Simulation summary

According to r²SCAN+rVV10, BaBi₂O₄ (space group C2/m) has an ε(0) of 19.4. At the DFT-r2SCAN level, an isolated Zn solute atom in FeCo₄ (space group I4/m) shows a dilute heat of solution of Zn of -0.01 eV, a solution energy of Zn at the solubility limit of 0.11 eV and a volume change per Zn solute atom of 1.1 Å3. According to r²SCAN+rVV10, Hf₂NbGe₂ (space group P4/mbm) has a volume per atom of 17.8 Å³/atom. At the DFT-PBEsol level, SrMg9Pt2 (space group I41/amd) shows a volume per atom of 21.6 Å³/atom. According to r²SCAN+rVV10, Ba₂Si₅N₈ (space group Pmn2₁) has a crystal density of 4.66 g/cc, a formation energy with respect to competing phases of -24 meV atom⁻¹ and an E_coh of 5.89 eV/atom. At the DFT-r2SCAN level, Hf24VGe15 (space group Imm2) shows a maximum magnetic moment on an individual atom of 1.41 μ_B, a saturation magnetisation μ_0M_s of 0.02 T, an abs((N_↑ − N_↓)/(N_↑ + N_↓)) at E_F of 0.00 % and a ferromagnetic stabilization energy relative to the lowest competing magnetic order of 5 meV per magnetic atom. According to r²SCAN+U+rVV10, a (001) slab of Ag₂MgO₄ (space group I4₁/amd) has an ionization potential of 6.17 eV. At the DFT-HSE06 level, CuIn₁₂V₃O₂₈ (space group Imm2) shows a calculated energy gap of 1.22 eV. According to DFT-HSE06, Zn₃WN₄ (space group Pmm2) has a calculated energy gap of 1.77 eV. When Zn3WN4 (Pmn21) is measured, the band gap is 4.0 eV (powder, diffuse reflectance). At the DFT-r2SCAN level, copper (space group Fm-3m) shows a crystal density of 9.26 g/cc, a formation energy with respect to competing phases of 1 meV atom⁻¹, an E_coh of 3.89 eV/atom and a total density of states (TDOS) at E_F of 0.29 per eV per atom. As measured, it has a density of 8.95 g/cm³ (300 K) and a cohesive energy of 340 kJ/mol (heat of atomisation). According to a fit to the RPA's screening (on r²SCAN's bands), CuCdGaS₃ (space group I-42d) has a range-separation parameter μ of 1.26 Å⁻¹. At the DFT-r2SCAN level, KAu₃Sn₃ (space group Pmmn) shows an E_f of -0.27 eV/atom. At the DFT-r2SCAN level, a (100) slab of BePbP₂ (space group I-42d) shows a surface energy per unit area of 0.69 J m⁻². At the DFT-HSE06 level, Ba₃Zr₂S₇ (space group I4/mmm) shows a calculated energy gap of 1.24 eV. Experiment gives Ba3Zr2S7 (P42/mnm) a band gap of 1.28 eV (single crystal, 295 K, photoluminescence peak). According to DFT-r2SCAN, CaZn12 (space group I4/mmm) has a volume per atom of 15.3 Å³/atom. According to DFT-r2SCAN, cerium(III) vanadium(III) oxide (space group Pnma) has a Wulff shape elongation of 1.03, a flatness of the equilibrium crystal shape of 1.03, an average surface energy of the equilibrium crystal shape of 1.371 J m⁻², an energy of formation for a particle 5 nanometres in size of -3.117 eV/atom and an ECS sphericity of 0.93. At the DFT-HSE06 level, pyrochlore thulium titanate shows an E_f of -3.52 eV/atom. According to DFT-r2SCAN, BaPb₂Bi₂ (space group R-3m) has a B_0 of 28 GPa. According to DFT-r2SCAN, Mg₈AlSn₇As₁₆ (space group I-4) has an E_f of -0.41 eV/atom. At the DFT-HSE06 level, Ni₂NbBO₆ (space group Pnma) shows a maximum magnetic moment on an individual atom of 1.71 μ_B, a saturation magnetisation μ_0M_s of 0.00 T and a ferromagnetic stabilization energy relative to the lowest competing magnetic order of -1 meV per magnetic atom. At the r²SCANh level, Mg₁₆HfSn₇Ge₈P₃₂ (space group I-4) shows an E_f of -0.43 eV/atom. According to r²SCAN+U+rVV10, Hg₂NiTeO₆ (space group R-3) has a B_0 of 162 GPa. According to G₀W₀@r²SCAN, before the exciton, ordered ZnSe₀.₇₅S₀.₂₅ (space group P-43m) has a calculated G0W0 band gap without excitonic effects of 2.94 eV. According to DFT-r2SCAN, Ni4Ta2O9 (space group Pbcn) has a volume per atom of 10.5 Å³/atom.